Calculated properties

Calculations on BaF2 (barium fluoride) (Fm-3m) (on the lattice of SrF2) with HSE06 yield a calculated band gap of 9.5 eV. In the lab, unstrained BaF2 (fluorite, Fm-3m) shows a band gap of 10.59 eV (low temperature). With PET-MAD-S 1.6 (machine-learned potential), we obtain for ZrTiO4 (zirconium titanate) (P2/c) (remark: without LO-TO splitting) a highest zone-center phonon frequency of 796 cm-1. Measurements on ZrTiO4 (zirconium titanate, Zr/Ti disordered, Pbcn) find a highest zone-centre phonon of 790 cm⁻¹ (powder, Raman spectroscopy). With r2SCAN, we obtain for HfNb2N3 (I4/mmm) (+1.5% biaxial strain in the (110) plane, other dimensions held) a calculated band gap of 0.0 eV. Calculations on InAl5P6 (Cm) (on the lattice of GaAl5P6) with HSE06@PBE yield a calculated smallest direct gap of 2.655 eV. Calculations on B2 YZn with PBE yield a lattice constant a of 3.580 Å, a density of 5.586 g/cm³ and a mean distance to the nearest neighbour of 3.100 Å. In experiments on it, a = 3.577 Å. With PBEsol, we obtain for ScBN2 (R3m) (at 1.5 GPa) a volume of 10 Å³/atom. With rigid-ion Morse (force field), we obtain for SiZrO4 (I-4m2) (-3.6% biaxial strain in the (001) plane) (remark: doubtful: it relaxed to a cell whose proportions differ from the given one's by over 8%) a lowest optical phonon at the zone centre (negative if imaginary) of 117.4 cm⁻¹. Calculations on gamma-silicon nitride with GFN1-xTB (tight binding) yield a mean electron effective mass of 1.06 m_e. When Si3N4 (amorphous) is measured, the electron mass is 0.5 m_e (film, approximate value). Calculations on Sn2HfRuO6 (P4/mmm) (at 16 GPa) with PBEsol yield a lattice constant a of 3.902 Å, a lattice constant c of 7.835 Å, a density of 8.532 g/cm³, a mean distance to the nearest neighbour of 2.095 Å, a shortest distance from Ru to its first shell of neighbours of 1.912 Å and a longest distance from Ru to its first shell of neighbours of 1.951 Å. Calculations on β-sodium disulfide (P6_3/mmc) (+0.5% biaxial strain in the (0001) plane) with PBE yield a volume of 23 Å³/atom. Experimentally, unstrained NaS (R-3m) has a volume of 26.23 Å³/atom (diffraction). Calculations on Cd2HgBr3I3 (I-4m2) (at 2 GPa) with PBE+D3(BJ) yield a lattice constant a of 4.856 Å, a lattice constant c of 23.51 Å, a density of 6.266 g/cm³, a mean distance to the nearest neighbour of 2.880 Å, a shortest distance from Br to its first shell of neighbours of 2.827 Å and a longest distance from Br to its first shell of neighbours of 3.433 Å. Calculations on ScPb2VO6 (P4/mmm) with PET-OMat-S (machine-learned potential) yield a lowest optical phonon at the zone centre (negative if imaginary) of -411.4 cm⁻¹. Calculations on GeSi4C4Sn (P3m1) with LDA (remark: doubtful: it includes the strain energy of another functional's geometry) yield a formation energy of 0.3 eV/atom. Calculations on S (sulphur) (Pmma) with PBE yield a density of states within about 0.4 eV of the Fermi level of 0.430 states/eV per atom. With LAK, we obtain for Ag2Ta8O21 (C2/m) (remark: doubtful: it includes the strain energy of another functional's geometry) a formation energy of -2.9 eV/atom. Calculations on half-Heusler NiMnSb with PBE yield a bulk modulus of 104 GPa.